Calculated properties

W5Re2O22 (P-1), (0 0 1) face by HSE06, as a correction to r2SCAN+U+rVV10 → ionisation energy by HSE06 9.74 eV, electron affinity by HSE06 at the most stable face 7.24 eV
FeNi24Ga7 (Pm-3m), (1 1 0) face by r2SCAN → surface energy 2.25 J/m²
MgBAsO5 (P2_1/c) by r2SCAN → shear modulus 118 GPa, Young's modulus 292 GPa
Na2Bi2HfTi2O10 (P2_1/c), (1 0 0) face, against: CdTe by HSE06, as a correction to r2SCAN+rVV10 → ionisation energy by HSE06 5.52 eV, electron affinity by HSE06 1.68 eV
Ba3AuO4 (Pmma), (1 0 0) face by r2SCAN+rVV10 (remark: may be polar) → surface energy 0.68 J/m²
Sr3IrO6 (P-31c) by r2SCAN → largest atomic moment 1.20 μB, magnetisation 0.00 T, lead of parallel spins over the best other order -13 meV per magnetic atom
Mg4Po3Se (I-42m) by r2SCAN → density 4.93 g/cm³, energy above competing phases 18 meV/atom, cohesive energy 2.92 eV/atom
GdSc15O24 (P1) by r2SCAN → energy of formation -3.77 eV per atom
Ca3MgTe2Se2 (Pmm2) by r2SCAN → net moment 0.00 μB per atom
Ca4Ag4Bi4Ge4(OH)3Se14Cl (P-1) by the single-layer tool (HSE06, on r2SCAN+rVV10's structure) → band gap of a free layer in HSE06 1.19 eV
Ti3Ge2Si (Pnma) by r2SCAN → bulk modulus 143 GPa
Cr2B9P13 (R3m) by HSE06 → energy of formation -0.37 eV per atom
Sr2CoTaO6 (Cm), (1 1 0) face by r2SCAN (remark: may be polar) → surface energy 1.27 J/m²
Si(HPO4)2 (P1) by HSE06 → calculated least direct gap 8.04 eV
Cu3Ga2IrO6 (P6_3/mcm) by HSE06 → calculated least direct gap 2.53 eV
Sb4TeSe5 (Cm) by HSE06 → calculated least direct gap 0.90 eV
Dion–Jacobson layered perovskite CsBa2Nb3O10 by r2SCAN → volume 15.6 Å³ per atom [experiment: volume = 15.40 Å³/atom (diffraction)]
Ba3Sr2Sc4NbO13 (P2/m) by r2SCAN → shear modulus 69 GPa, Young's modulus 174 GPa
ZnAl2SiP4 (I-42m) by HSE06 → calculated least direct gap 2.15 eV
Ca3IrO6 (R-3) by r2SCAN → energy of formation -2.36 eV per atom
Sc2CuSi2 (P4/mbm), (2 0 1) face by r2SCAN → surface energy 1.38 J/m²
Cu6Ga2Al (P-62m), (11-21) face by PBEsol → surface energy 1.22 J/m²
Tm2YSiO5N (Cmc21) by HSE06 (remark: 4f levels left out) → calculated least direct gap 5.10 eV, calculated band gap with spin-orbit coupling 5.06 eV
Ag2SnTe2S (Cmc2_1) by r2SCAN+rVV10 → flatness of the equilibrium shape 1.51, share of the equilibrium shape on its main form of face 41 %, mean surface energy of the equilibrium shape 0.32 J/m²
MnFeMoSb2(PO4)6 (R3), element: Mo by PBEsol+U+V → mean U by linear response 4.84 eV, mean V to the ligands by linear response 1.28 eV, d share of the valence-band top by PBEsol+U+V 53 %
SrHfP2 (R-3m), (10-14) face by r2SCAN → surface energy 0.63 J/m²
LuGaO3 (P6_3cm), neutral V_O, O-rich by r2SCAN → defect formation energy 5.18 eV
Y5Rh2Te2 (Cmce), (1 0 0) face by RPBE → adsorption energy of H by RPBE -0.52 eV, adsorption energy of CH3 by RPBE 0.52 eV, adsorption energy of H less that of CH3 by RPBE -1.04 eV
CsKNaBP2 (P4/nmm) by r2SCAN → density 2.42 g/cm³, energy above competing phases 32 meV/atom, cohesive energy 3.11 eV/atom
Ba2HfSnO6 (P4/mmm) by HSE06 → calculated least direct gap 3.57 eV, calculated band gap with spin-orbit coupling 3.35 eV
Zn2Ni(BF4)2F6 (R-3) by r2SCAN+rVV10 → shear modulus 23 GPa, Young's modulus 57 GPa
SrBe3O4 (P6_322) by r2SCAN → bulk modulus 148 GPa